First-principles data

rhombohedral PdSnF6 [R-3], vanadium replacing tin, 1 in every 4 substituted by r2SCAN (remark: doubtful: the cells may be in different spin or electronic states, so their differences needn't come from the stated change) => net spin magnetisation per cell 3 μB
(010)-oriented monoclinic Ca2AlGeAs surface [P21/m], 4.2 Å thick layer by EV93 => calculated minimum vertical band gap 0.410 eV
(110)-oriented tetragonal Fe5CoNi4 surface [P4/mmm], 3.5 Å thick layer by HSE12s => D(E) averaged from about 0.2 eV below to about 0.2 eV above EF 0.241 states/eV per atom, degree of spin polarisation around EF 7.45 %, largest atomic spin magnetic moment 3.503 μB
orthorhombic Ba2AuCu3As4 [C222], phosphorus replacing arsenic (P_As) (site 1 of 3), 1 in every 12 substituted by PBEsol => D(E) averaged from about 0.4 eV below to about 0.4 eV above EF 0.358 states/eV per atom
(110)-oriented orthorhombic La2RhSn4 surface [Amm2], 4.8 Å thick layer by BEEF-vdW => D(E) averaged from about 0.2 eV below to about 0.2 eV above EF 0.639 states/eV per atom
(110)-oriented tetragonal MgHfZrPd surface [P4mm], 9.2 Å thick layer by PET-OMAD-S (machine-learned potential) => surface energy 1.51 J/m2
orthorhombic Fr2NiH3F [Fmm2] by HSE06 => enthalpy of formation -0.80 eV per atom
La6Sn3N2 [I4/mmm] by SevenNet-0 (machine-learned potential) => mean atomic volume 30.4 Å^3/atom
(101)-oriented tetragonal MnFeAl4 surface [P4/mmm], 11.3 Å thick layer by PBEsol (remark: doubtful) => D(E) averaged from about 0.2 eV below to about 0.2 eV above EF 0.600 states/eV per atom, degree of spin polarisation around EF -17.43 %, largest atomic spin magnetic moment 2.714 μB
cubic Hf2Rh [Fd-3m], zirconium replacing hafnium (Zr_Hf) (6-fold site), 1 in every 16 substituted by MACE-MPA-0 (machine-learned potential) => substitutional energy 0.19 eV
enargite-type Cu3PSe4, silicon replacing phosphorus (Si_P), 1 in every 4 substituted by r²SCAN+rVV10 => calculated widest DOS gap near the Fermi level EF 0.404 eV, calculated energy separation between the highest filled and lowest empty states 0.000 eV; vs experimental value: undoped Cu3PSe4 (Pmn21): band gap = 1.4 eV (powder, 295 K, diffuse reflectance)
hexagonal NbNi2Al [P63/mmc] by r2SCAN => D(E) averaged from about 0.4 eV below to about 0.4 eV above EF 0.523 states/eV per atom